| Compound | Symmetry | System | Method | Remark | Result | experiment |
|---|---|---|---|---|---|---|
| Cu2HfP2 | P-3m1, #164 | at 8 GPa | r²SCAN | - | lattice constant a 3.720 Å; lattice constant c 6.026 Å; density 8.452 g/cm³; mean distance to the nearest neighbour 2.331 Å; shortest distance from Cu to its first shell of neighbours 2.259 Å; longest distance from Cu to its first shell of neighbours 2.335 Å | Cu2HfP2 (P-3m1) at ambient pressure: a = 3.799, c = 6.16 Å (powder) |
| InGaTe2 | P3m1, #156 | +1.2% biaxial strain in the (0001) plane | r²SCAN+D3(BJ) | - | calculated smallest direct gap 0.400 eV | - |
| CdHg4Se5 | I-4, #82 | - | MACE-MPA-0 (machine-learned potential) | - | formation energy -0.30 eV/atom | - |
| Ni3Pb | P63/mmc, #194 | - | LDA | - | density of states within about 0.2 eV of the Fermi level 0.630 states/eV per atom | - |
| In3Al2P4Sb | R3m, #160 | - | PET-MAD-S 1.6 (machine-learned potential) | - | lowest optical phonon at the zone centre (negative if imaginary) 32.70 cm⁻¹ | - |
| GeSi2 | I-4m2 | - | r²SCAN | - | volume 20.9 Å³/atom | - |
| Mg3HgO4 | Pmm2 | - | GGA-PBEsol | - | lowest optical phonon at the zone centre (negative if imaginary) 31.08 cm⁻¹ | - |
| Ta2NbMoS8 | Pmm2, #25 | - | r²SCAN+D3(BJ) | without LO-TO splitting | highest zone-center phonon frequency 407 cm-1 | - |
| ZrPdSi | P-6m2, #187 | - | GGA-PBEsol | - | elastic constant C33 183.6 GPa; elastic constant C44 86.11 GPa; highest zone-centre vibration of the computed cell 351.8 cm⁻¹; Drude plasma energy (mean over directions) 4.332 eV; Drude plasma energy (in the basal plane) 3.527 eV; Drude plasma energy (along c) 5.606 eV | - |
| delafossite AgInO2 | R-3m | - | r²SCAN | - | volume 14.8 Å³/atom | volume 14.63 Å³/atom (diffraction) |
| Ti4CuAl3 | P3m1, #156 | - | EAM (force field) | without LO-TO splitting | highest zone-center phonon frequency 283 cm-1 | - |
| Zr2MnFeRu4 | I4/mmm, #139 | - | PET-OMat-S (machine-learned potential) | - | formation energy -0.23 eV/atom | - |
| Sn7S5Se2 | R-3m | on the lattice of Pb7S5Se2 | PET-OMAD-S (machine-learned potential) | - | lowest optical phonon at the zone centre (negative if imaginary) -76.54 cm⁻¹ | - |
| Nb2AuC | R-3m, #166 | +1% biaxial strain in the (10-10) plane | r²SCAN | - | lowest optical phonon at the zone centre (negative if imaginary) 71.67 cm⁻¹ | - |
| La2GeMoO8 | I-4 | +0.8% biaxial strain in the (001) plane | GGA-PBEsol | - | static dielectric constant 17.7 | - |
| SrAg4 | I4/mmm | - | SevenNet-l3i5 (machine-learned potential) | without LO-TO splitting | highest zone-center phonon frequency 170 cm-1 | - |